First-principles data

Q: What does r²SCAN give for an aluminum-for-zinc substitution (next to 1 S and 3 Se) in Zn<sub>2</sub>SSe (P3m1) (substitution level 1/18) (remark: doubtful)?
A: The net spin moment of the cell is 0.498 μB and the largest spin moment on one atom is 0.024 μB.

Q: What does PBEsol give for the (010) surface of γ-Y2Si2O7 (P21/c) (10.8 Å film)?
A: The mean distance to the nearest neighbour is 1.740 Å, the distance between the film's outermost nuclei is 9.822 Å and the shortest distance between two atoms is 1.625 Å.

Task: estimate the Stillinger-Weber (force field) result for a (11-20) slab of ZnCdSe<sub>2</sub> (R3m) (8.3 Å thick layer).
Answer: surface energy 0.8 J/m2

Task: estimate the PBE result for SnGe<sub>2</sub>O<sub>6</sub> (C2).
Answer: mean electron effective mass 0.42 m_e

Experiment gives PrTiO3 (phase not stated) an ordered moment of 1.35 μB (for Pr, 7 K, neutron diffraction).
Q: What does PBE give for PrTiO<sub>3</sub> (R-3c)?
A: The density of states within about 0.4 eV of the Fermi level is 1.090 states/eV per atom, the spin polarisation near the Fermi level is 68.51 % and the largest spin moment on one atom is 2.181 μB.

Experimentally, PtSi (Pnma) has a work function of 5.4 eV (300 K).
Task: estimate the LDA result for a (010) slab of orthorhombic platinum monosilicide (Pnma) (5.4 Å thick layer).
Answer: work function 5.0 eV

Q: What does PET-MAD-S 1.6 (machine-learned potential) give for a neutral zirconium-on-hafnium antisite defect in HfZrN<sub>2</sub> (P4/mmm) (pure-element reservoirs, 32-atom supercell)?
A: The formation energy is -0.2 eV.

Q: What does LAK give for a free-standing 2D crystal of lead dibromide (Cmce) (3-layer-thick film)?
A: The ionization energy is 7.2 eV.

Experimentally, Al0.5Ga1.5O3 (alloy, monoclinic beta, C2/m) has a band gap of 5.15 eV (film, XPS energy loss onset).
Task: estimate the PBEsol result for AlGa<sub>3</sub>O<sub>6</sub> (R3).
Answer: calculated band gap 3.3 eV

Q: What does SevenNet-l3i5+D3(BJ) (machine-learned potential) give for Sc2YAlSi4O14 (C2)?
A: The volume is 11 Å³/atom.

Q: What does LDA give for the (100) surface of CaMgH4 (P21/m) (5.8 Å film)?
A: The calculated band gap is 2.4 eV.

Q: What does MACE-MPA-0 (machine-learned potential) give for Ag<sub>2</sub>BiNbO<sub>6</sub> (R3)?
A: The highest zone-centre vibration of the computed cell is 637.8 cm⁻¹.